Simulation summary

Compound & Space group & Case & Method & Remark & Result & observed \\
\hline
rutile-type O$_2$Si & - & neutral Si vacancy, 24-atom cell & LDA & doubtful: the moment doesn't fit the electron count, so bands are partly filled on this k-mesh & total spin moment m$_s$ of the cell 2.898 μ_B; largest atomic spin magnetic moment 0.438 μ_B & - \\
Si$_6$VW$_2$(001) surface & Fmmm & 13.6 Å film & RPBE & - & N(E) within ~0.2 eV of E$_F$ 0.556 states/eV per atom & - \\
HfO2 & Pca21 & (100) surface, 7.8 Å film & HSE06@PBE & doubtful: a label or description may not fit the structure that was computed & theoretical minimum direct band gap 5.924 eV & bulk HfO2 (phase not stated): smallest direct gap = 5.9 eV \\
W2Se3Te & P3m1 & neutral W-on-Te antisite, 24-atom cell & rev-vdW-DF2 & - & average outward relaxation of the first-neighbor shell around the defect -0.185 Å; maximum displacement of a host atom from its unrelaxed position 0.206 Å & - \\
Pb$_3$Se$_2$Te(110) surface & I4/mmm & 12.5 Å film & PBEsol & doubtful & surface formation energy 0.15 J m-2 & - \\
HfS$_2$Se$_2$Sn & Pm & - & SevenNet-0+D3(BJ) (machine-learned potential) & - & incompressibility 37 GPa & - \\
ordered Ta$_{0.5}$Nb$_{0.5}$N(11$\bar{2}$0) surface & P$\bar{6}$m2 & 8.8 Å film & PBEsol & - & WF 4.32 eV & - \\
CoPW(001) surface & Pnma & 13.4 Å film & r²SCAN+rVV10 & - & N(E) within ~0.2 eV of E$_F$ 0.597 states/eV per atom & - \\
AlIn$_4$N$_6$Sc & Pm & - & LDA & doubtful: it includes the strain energy of another functional's geometry & mixing energy relative to Sc$_5$AlN$_6$ and In$_5$AlN$_6$ in the P2/m structure 26.50 meV atom⁻¹ & - \\
Bi$_2$InSbTe$_6$ & Pm & two-dimensional (2D) nanosheet, 2 layers & PBE+D3(BJ) & doubtful & ionization potential 5.10 eV & - \\
CuMgSe$_2$(100) surface & Pmn2$_1$ & 4.0 Å film & LDA & doubtful: it includes the strain energy of another functional's geometry & surface formation energy 0.46 J m-2 & - \\
pyrite PdSe$_2$(100) surface & - & 6.3 Å film & r2SCAN & - & ionization potential 5.29 eV & - \\
pyrite-type As$_2$Ni & - & neutral As vacancy, 24-atom cell & PBE & - & N(E) within ~0.4 eV of E$_F$ 0.384 states/eV per atom & - \\
Sc$_2$SnTe$_4$ & R$\bar{3}$m & neutral antisite Sc on the Sn sublattice, 28-atom cell, from the pure elements & MACE-MPA-0 (machine-learned potential) & doubtful: it includes the strain energy of another functional's geometry & defect formation energy -1.58 eV & - \\
CaSi & - & film with its surfaces parallel to the (001) planes, about 10 Å thick, with Ba for the outermost Ca & PBE & - & WF 2.17 eV & - \\
Mg$_2$S$_3$SeZn$_2$ & P3m1 & neutral antisite Mg on the Zn sublattice (next to 1 S and 3 Se), 32-atom cell & PBEsol & - & average outward relaxation of the first-neighbor shell around the defect 0.079 Å; maximum displacement of a host atom from its unrelaxed position 0.118 Å & - \\
AlAs$_2$B & P$\bar{4}$m2 & - & PBE+D3 & - & theoretical largest gap near E$_F$ 0.379 eV; theoretical E$_{LUMO}$ − E$_{HOMO}$ 0.379 eV & - \\
As$_2$Mn$_3$ & C2/m & - & PBEsol & - & net magnetization 1.13 μB/atom & net moment = 0.198 μB/atom (in a field of 10 kOe, at a low temperature, by magnetometry, on a powder) \\
MgSi & P$\bar{1}$ & substitutional Pb impurity at the Mg site (site 2 of 3), 1 in 18 & PBEsol & - & N(E) within ~0.4 eV of E$_F$ 0.302 states/eV per atom & - \\
L12-ordered CuPt$_3$ & - & - & MACE-MPA-0 (machine-learned potential) & - & incompressibility 219 GPa & - \\
PtSe$_4$Sn & C2/m & two-dimensional (2D) nanosheet, 1 layer & PBE+D3(BJ) & - & ionization potential 5.42 eV & - \\
Mg3ZnO4 & P3m1 & - & PBE & - & cell volume per atom 12.2 Å³ per atom & - \\
As$_2$Cd$_4$S(11$\bar{2}$0) surface & P3m1 & 6.7 Å film & PBE & doubtful: it includes the strain energy of another functional's geometry & surface formation energy 0.23 J m-2 & - \\
ordered Sn$_{0.5}$Ge$_{0.5}$O$_2$ & I4$_1$md & - & rigid-ion Morse (force field) & - & cell volume per atom 10.7 Å³ per atom & - \\
HfS$_4$W & Imma & - & r2SCAN & - & heat of formation -1.13 eV per atom & - \\
CdSiCTe & R3m & - & PET-OMat-S (machine-learned potential) & - & heat of formation 0.60 eV per atom & - \\
CHfMoN(11$\bar{2}$0) surface & P3m1 & 8.9 Å film & PBE & - & N(E) within ~0.2 eV of E$_F$ 0.583 states/eV per atom & - \\
ordered ZnS$_{0.75}$Se$_{0.25}$ & P3m1 & neutral Zn vacancy (site 2 of 4), 32-atom cell & PBEsol & - & average outward relaxation of the first-neighbor shell around the defect -0.092 Å; maximum displacement of a host atom from its unrelaxed position 0.208 Å & - \\
CuAl3 & R-3m & (010) surface, 7.0 Å film & PBEsol & - & mean NN distance 2.587 Å; z$_{max}$ − z$_{min}$ of the slab's atomic positions 5.562 Å; minimum interatomic distance 2.468 Å & - \\
ZrTiN & Cmmm & O substituting for N (next to 2 Ti and 4 Zr), 25% O & PBE & - & a 7.037 Å; lattice constant b 7.687 Å; lattice parameter c 3.163 Å; average of the 6 shortest interatomic distances from the doping site 2.230 Å; volume change per atom -0.128 % & - \\
GaLiS$_2$ & I$\bar{4}$2d & substitutional Br impurity at the S site, 1 in 16 & PBE & - & substitutional energy 1.40 eV & - \\
MoSTe & Cm & two-dimensional (2D) nanosheet, 1 layer & PBE+D3(BJ) & - & cleavage energy 0.52 J m-2 & - \\